Computed values

Calculations on LaBrCl2 (Pm, monoclinic) (-1.5% uniaxial strain along [100]) with PBEsol yield a cell length a of 7.388 Å, a length of lattice vector b of 4.382 Å, a lattice constant c of 7.578 Å, a crystallographic density Dx of 4.454 g/cm³, a ⟨dNN⟩ of 2.947 Å and a smallest first-neighbour distance of lanthanum of 2.885 Å.
With r2SCAN+D3(BJ), we obtain for hexagonal CdTe (started as Cmc21) a computed bandgap energy of 1.3 eV. As measured, CdTe (P63mc) has a band gap of 1.47 eV (film, UV-Vis absorption).
With PET-MAD-S 1.6 (machine-learned potential), we obtain for TaSi4CGe4 (R3m) an average volume per atom of 19 A^3/atom.
Calculations on YGaAl2N4 (P-42m) with GW (G0W0 from PBE) yield a computed lowest direct band-gap energy E_dir of 3.714 eV.
With PBEsol, we obtain for FeYSi (P4/nmm, tetragonal) an average volume per atom of 17 A^3/atom.
With B3LYP, we obtain for KF (Fm-3m) a computed bandgap energy of 8.5 eV. In experiments on it, the optical gap is 9.8 eV (lowest absorption peak).
With MACE-MPA-0 (machine-learned potential), we obtain for NbTaLi2O6 (R-3, rhombohedral) (-1.5% biaxial strain in the (0001) plane) an energy difference ΔE with respect to the unstrained lattice of 3.986 meV per atom and a mean in-plane stress (negative in compression) of -3.918 GPa.
Calculations on Sr3ZrTi2O9 (P-3m1) (+1.5% biaxial strain in the (11-20) plane, other dimensions held) with PBEsol yield a ⟨dNN⟩ of 2.131 Å, a smallest first-neighbour distance of strontium of 2.759 Å and a distance from strontium to the furthest atom in its first coordination sphere of 2.977 Å.
With PBE+D3(BJ), we obtain for Bi2S3 (R-3m, rhombohedral) a single-crystal elastic constant C33 of 41.26 GPa, a single-crystal elastic constant C44 of 24.00 GPa and an isotropic Poisson ratio (VRH) of 0.238.
With r2SCAN+rVV10, we obtain for HfSeS (P-3m1) (+3% biaxial strain in the (0001) plane, other dimensions held) (remark: without LO-TO splitting) an ω_max(Γ) of 305 cm-1.
With vdW-DF-cx, we obtain for Ag3Hf (P6_3/mmc, hexagonal) (on the lattice of HfPd3) a DOS near EF (about ±0.4 eV) of 0.921 states/eV per atom.
With PBE, we obtain for Al4CoY (Cmcm, orthorhombic) a cell length a of 4.065 Å, a length of lattice vector b of 15.54 Å and a lattice constant c of 6.555 Å.